Computed values

HSE06 gives Al7PAs2Sb4 in R3m (at 2 GPa) a lattice constant a of 4.149 angstrom, a unit cell dimension c of 71.42 angstrom, a theoretical density of 4.009 g/cm3, a mean nearest-neighbor separation of 2.500 angstrom, a shortest Al–X distance (X in the first shell) of 2.354 angstrom and a longest Al bond length in the first coordination shell of 2.638 angstrom.
Measurements on C12H4I4O2S4 (P-1) find a = 7.1, b = 7.729, c = 9.751 Å (single crystal, 300 K, synchrotron single-crystal X-ray diffraction, on the paper's own axes). r²SCAN+rVV10 gives triclinic C₁₂H₄I₄O₂S₄ in No. 2 (under an applied pressure of 8 GPa) a lattice constant a of 6.356 angstrom, a lattice constant b of 6.670 angstrom, a unit cell dimension c of 9.196 angstrom, a theoretical density of 3.973 g/cm3, a mean nearest-neighbor separation of 1.418 angstrom and a shortest H–X distance (X in the first shell) of 1.074 angstrom.
r2SCAN gives orthorhombic Cu₃Mo in No. 59 a lattice constant a of 4.206 angstrom, a lattice constant b of 5.435 angstrom, a unit cell dimension c of 4.413 angstrom, a theoretical density of 9.436 g/cm3, a mean nearest-neighbor separation of 2.522 angstrom and a closest interatomic contact involving molybdenum of 2.567 angstrom.
r2SCAN predicts that Ba2Au4Zn3Ga in P-4m2 (+3% biaxial strain in the (001) plane) has a lattice constant a of 4.884 angstrom, a unit cell dimension c of 9.747 angstrom, a theoretical density of 9.487 g/cm3, a mean nearest-neighbor separation of 2.811 angstrom, a shortest Ba–X distance (X in the first shell) of 3.407 angstrom and a longest Ba bond length in the first coordination shell of 3.725 angstrom.
r2SCAN gives rhombohedral Co₆MoNi₃Ti₂ in No. 160 a lattice constant a of 5.045 angstrom, a unit cell dimension c of 18.35 angstrom, a theoretical density of 8.887 g/cm3 and a mean nearest-neighbor separation of 2.440 angstrom.
r2SCAN gives V4CrTe4 in I4/m a lattice constant a of 9.597 angstrom, a unit cell dimension c of 4.019 angstrom, a theoretical density of 6.874 g/cm3 and a mean nearest-neighbor separation of 2.578 angstrom.
In experiments on ClISn (Pnma), a = 8.42, b = 4.43, c = 10.04 Å (X-ray diffraction, on the paper's own axes). r²SCAN+rVV10 gives orthorhombic ClISn in No. 62 (under uniaxial strain of -0.5% in the [010] direction) a lattice constant a of 8.541 angstrom, a lattice constant b of 4.362 angstrom, a unit cell dimension c of 10.19 angstrom, a theoretical density of 4.920 g/cm3, a mean nearest-neighbor separation of 2.772 angstrom and a shortest Sn–X distance (X in the first shell) of 2.620 angstrom.
HSE06+D3 predicts that trigonal Al₂Ca₂Te₅ in No. 164 (-1.6% (0001) biaxial strain) has a lattice constant a of 4.259 angstrom, a unit cell dimension c of 18.48 angstrom, a theoretical density of 4.417 g/cm3, a mean nearest-neighbor separation of 2.738 angstrom, a shortest Te–X distance (X in the first shell) of 2.496 angstrom and a longest Te bond length in the first coordination shell of 3.117 angstrom.
r2SCAN predicts that BaRu2Ge2 in Fddd (at 3 GPa) has a lattice constant a of 6.351 angstrom, a lattice constant b of 10.50 angstrom, a unit cell dimension c of 12.60 angstrom, a theoretical density of 7.663 g/cm3, a mean nearest-neighbor separation of 2.583 angstrom and a shortest Ba–X distance (X in the first shell) of 3.389 angstrom.
HSE06 predicts that tetragonal GeO₃Ti in No. 99 (under an applied pressure of 16 GPa) has a lattice constant a of 3.689 angstrom, a unit cell dimension c of 3.990 angstrom, a theoretical density of 5.152 g/cm3, a mean nearest-neighbor separation of 1.880 angstrom, a shortest Ti–X distance (X in the first shell) of 1.701 angstrom and a longest Ti bond length in the first coordination shell of 1.701 angstrom.
r2SCAN predicts that orthorhombic As₃GaIn₅Sb₃ in No. 25 has a lattice constant a of 4.424 angstrom, a lattice constant b of 4.437 angstrom, a unit cell dimension c of 18.80 angstrom, a theoretical density of 5.551 g/cm3, a mean nearest-neighbor separation of 2.684 angstrom and a shortest As–X distance (X in the first shell) of 2.565 angstrom.
Experimentally, unstrained ZrTiO4 (orthorhombic, Pbcn) has a density of 5.15 g/cm³ (theoretical density from unit cell). r2SCAN gives monoclinic zirconium titanate in No. 13 (-3% (010) biaxial strain) a lattice constant a of 4.760 angstrom, a lattice constant b of 5.375 angstrom, a unit cell dimension c of 4.901 angstrom, a theoretical density of 5.424 g/cm3, a mean nearest-neighbor separation of 1.903 angstrom and a shortest O–X distance (X in the first shell) of 1.836 angstrom.
r2SCAN predicts that MoNiAg2Al6 in Amm2 (-1% uniaxial strain along [100]) has a lattice constant a of 4.436 angstrom, a lattice constant b of 4.445 angstrom, a unit cell dimension c of 15.06 angstrom, a theoretical density of 5.953 g/cm3, a mean nearest-neighbor separation of 2.585 angstrom and a shortest Al–X distance (X in the first shell) of 2.451 angstrom.
r2SCAN gives Sr2CoN2O8 in C2/m (at 4 GPa) (remark: doubtful: the cells may be in different spin or electronic states, so their differences needn't come from the stated change) a lattice constant a of 11.24 angstrom, a lattice constant b of 4.745 angstrom, a unit cell dimension c of 6.179 angstrom, a theoretical density of 4.052 g/cm3, a mean nearest-neighbor separation of 1.584 angstrom and a shortest O–X distance (X in the first shell) of 1.310 angstrom.
As measured, YF3 (orthorhombic YF3 type, Pnma) has a density of 5.069 g/cm³ (X-ray density, X-ray diffraction). HSE06 gives orthorhombic yttrium fluoride in No. 59 a lattice constant a of 3.662 angstrom, a lattice constant b of 4.877 angstrom, a unit cell dimension c of 5.311 angstrom, a theoretical density of 5.110 g/cm3 and a mean nearest-neighbor separation of 2.311 angstrom.
HSE06 gives monoclinic Bi₂S₂Sb in No. 12 (+4.5% (001) biaxial strain) a lattice constant a of 12.16 angstrom, a lattice constant b of 4.365 angstrom, a unit cell dimension c of 12.66 angstrom, a theoretical density of 6.625 g/cm3, a mean nearest-neighbor separation of 2.614 angstrom and a shortest Sb–X distance (X in the first shell) of 2.830 angstrom.
Experimentally, C8H32B6CrO2 (P21/c) has a = 9.224, b = 8.725 Å (single crystal, 193 K, single-crystal X-ray diffraction, on the paper's own axes). r²SCAN+rVV10 gives monoclinic C₈H₃₂B₆CrO₂ in No. 14 (under an applied pressure of 4.5 GPa) (remark: not the ground state) a lattice constant a of 8.471 angstrom, a lattice constant b of 7.896 angstrom, a unit cell dimension c of 11.76 angstrom, a mean nearest-neighbor separation of 1.174 angstrom, a longest Cr bond length in the first coordination shell of 1.952 angstrom and a ΔV/V0 of -16.16 %.
When BiKMg (P4/nmm) is measured, a = 4.881, c = 8.382 Å. PBEsol predicts that tetragonal BiKMg in No. 129 has a lattice constant a of 4.865 angstrom, a unit cell dimension c of 8.365 angstrom, a theoretical density of 4.569 g/cm3 and a mean nearest-neighbor separation of 3.203 angstrom.
r2SCAN predicts that orthorhombic C₂Ge₃Si₃ in No. 25 (under uniaxial strain of -1.2% in the [001] direction) has a lattice constant a of 3.533 angstrom, a lattice constant b of 3.575 angstrom, a unit cell dimension c of 9.982 angstrom, a theoretical density of 4.296 g/cm3, a mean nearest-neighbor separation of 2.133 angstrom and a shortest Si–X distance (X in the first shell) of 2.019 angstrom.
PBEsol predicts that trigonal Bi₂LaLi₂Na in No. 164 has a lattice constant a of 4.791 angstrom, a unit cell dimension c of 7.622 angstrom, a theoretical density of 6.508 g/cm3 and a mean nearest-neighbor separation of 2.967 angstrom.
PBEsol predicts that monoclinic Au₅In in No. 10 has a lattice constant a of 4.125 angstrom, a lattice constant b of 4.158 angstrom, a unit cell dimension c of 6.464 angstrom, a theoretical density of 17.29 g/cm3, a mean nearest-neighbor separation of 2.871 angstrom and a β angle of the conventional unit cell of 107.7 degrees.
PBEsol predicts that trigonal Co₃Cu₄Ti₃ in No. 156 has a lattice constant a of 2.565 angstrom, a unit cell dimension c of 21.69 angstrom, a theoretical density of 7.723 g/cm3 and a mean nearest-neighbor separation of 2.513 angstrom.
PBEsol predicts that rhombohedral Ba₂Rh₂Zn in No. 166 (+1.6% (101̄0) biaxial strain) has a lattice constant a of 4.429 angstrom, a theoretical density of 5.516 g/cm3, a shortest Rh–X distance (X in the first shell) of 2.572 angstrom and a strain component in the direction normal to (101̄0) of -0.481 %.
In experiments on unstrained Co3Si (P63/mmc), a = 4.98, c = 4.07 Å (powder). r2SCAN predicts that hexagonal Co₃Si in No. 194 (under uniaxial strain of -1.5% in the [11̄00] direction) has a lattice constant a of 4.843 angstrom, a unit cell dimension c of 3.920 angstrom, a theoretical density of 8.459 g/cm3, a mean nearest-neighbor separation of 2.411 angstrom, a shortest Co–X distance (X in the first shell) of 2.410 angstrom and a longest Co bond length in the first coordination shell of 2.459 angstrom.